Simulation summary

Formula  Symmetry  Case  Method  Remark  Calculated smallest direct gap [eV]  measured
CuAu-ordered Ga$_{0.5}$Al$_{0.5}$N  P$\bar{4}$m2  +2% biaxial strain in the (001) plane  HSE06@PBE  -  3.835  -
SrPbAsI  Pmm2  -  DFT-LDA  doubtful: the gap is so narrow that the bands may be crossed or inverted  0.944  -
LaLuTa$_{2}$O$_{8}$  C2  -  GGA-PBE  -  4.172  -
HfZrTiS6  -  2D sheet  HSE03  -  1.866  -
ordered AlSe$_{0.75}$S$_{0.25}$  P3m1  -0.5% biaxial strain in the (0001) plane  r²SCAN+rVV10  -  2.694  -
Ce3ZrO8  C2/m  at 20 GPa  HSE  -  4.071  -
GeF$_{2}$ (germanium difluoride)  Pnma  -  HSE  -  5.640  -
YAlTaNbO8  P2  +2% uniaxial strain along [010]  GGA-PBEsol  -  3.473  -
HInO$_{2}$  Pmn2$_{1}$  -  GW (G0W0 from PBE)  -  3.000  optical gap 3.7 eV (at an unstated temperature, by diffuse reflectance, on a powder)
2H-SiC  P63mc  started as wurtzite  WC  -  3.854  SiC (cubic, F-43m): smallest direct gap 6.0 eV (300 K)
MgZnO2  P3m1  -2% uniaxial strain along [0001]  r²SCAN  -  2.279  MgZnO2 (alloy, P63mc): band gap 4.5 eV (film)
SrTiO$_{3}$ (strontium titanium oxide)  P6$_{3}$/mmc  -  r²SCAN+D3(BJ)  -  2.249  SrTiO3 (cubic perovskite, Pm-3m): smallest direct gap 3.77 eV (single crystal, 300 K, spectroscopic ellipsometry)
rutile hafnium dioxide  P4$_{2}$/mnm  -  HSEsol  -  5.590  HfO2 (phase not stated): smallest direct gap 5.9 eV
ordered CdSe$_{0.25}$Te$_{0.75}$  P$\bar{4}$m2  -  rVV10  -  0.388  -
AgAsO$_{2}$  C2  +1% uniaxial strain along [001]  HSE06@PBE  -  3.885  -
PbSnSSe  Amm2  -  HSE06@PBE  -  1.126  -